Task: estimate the DFT (r2SCAN) result for Cu2Tl2SeS3 [C2, no. 5].
Answer: volume per atom 23 A^3/atom

Task: estimate the DFT (r2SCAN) result for RuCa3N3 [P63/m, no. 176].
Answer: volume per atom 16 A^3/atom

Q: What does DFT (r2SCAN) give for Ga3PdMg6 [P21/m, no. 11]?
A: The volume per atom is 18 A^3/atom.

Task: estimate the DFT (r2SCAN) result for HfTiMnFe [P4mm].
Answer: volume per atom 16 A^3/atom

Q: What does r2SCAN+rVV10 give for KCsSiSe3 [C2/m, no. 12]?
A: The volume per atom is 33 A^3/atom.

Task: estimate the DFT (r2SCAN) result for Ca2Sr2Ba5 [P-3m1, no. 164].
Answer: volume per atom 57 A^3/atom

Task: estimate the DFT (r2SCAN) result for CaPt2Ge2 [C2/m].
Answer: volume per atom 19 A^3/atom

Q: What does r2SCAN+U give for Np2RaF11 [Ibam, no. 72]?
A: The volume per atom is 21 A^3/atom.

Task: estimate the r2SCAN+rVV10 result for silicon monoselenide [Imma, no. 74].
Answer: volume per atom 26 A^3/atom

Task: estimate the DFT (r2SCAN) result for IrTaB3 [Cmcm, no. 63].
Answer: volume per atom 10 A^3/atom

Q: What does DFT (r2SCAN) give for SbP5O14 [Pnma, no. 62]?
A: The volume per atom is 13 A^3/atom.

Q: What does DFT (r2SCAN) give for Hf6O [P-31m]?
A: The volume per atom is 19 A^3/atom.

Task: estimate the r2SCAN+rVV10 result for BiBa7S5 [Cmcm, no. 63].
Answer: volume per atom 36 A^3/atom

Q: What does r2SCAN+rVV10 give for PdInBi3 [C2/m]?
A: The volume per atom is 27 A^3/atom.

Task: estimate the DFT (r2SCAN) result for Li6NI3 [I4/m].
Answer: volume per atom 22 A^3/atom

Task: estimate the r2SCAN+rVV10 result for GeBi2Po4 [R-3m, no. 166].
Answer: volume per atom 34 A^3/atom

Q: What does DFT (r2SCAN) give for Al2Au4Ba3 [C2/m, no. 12]?
A: The volume per atom is 28 A^3/atom.

Q: What does DFT (r2SCAN) give for Al5Mg5Sr2 [Pmmm, no. 47]?
A: The volume per atom is 23 A^3/atom.

Q: What does DFT (r2SCAN) give for AlIr4B3 [Pmmm, no. 47]?
A: The volume per atom is 11 A^3/atom.

As measured, Li2WO4 (R-3) has a volume of 13.61 Å³/atom (diffraction).
Task: estimate the DFT (r2SCAN) result for Li2WO4 [R-3].
Answer: volume per atom 13 A^3/atom

Task: estimate the DFT (r2SCAN) result for SnCo4Hf [F-43m, no. 216].
Answer: volume per atom 14 A^3/atom

Task: estimate the DFT (r2SCAN) result for NiZr2N [Cmcm, no. 63].
Answer: volume per atom 14 A^3/atom

Q: What does r2SCAN+U give for V2Sr2OF10 [Cmce, no. 64]?
A: The volume per atom is 14 A^3/atom.

Q: What does DFT (r2SCAN) give for PdMgSr [P-62m, no. 189]?
A: The volume per atom is 25 A^3/atom.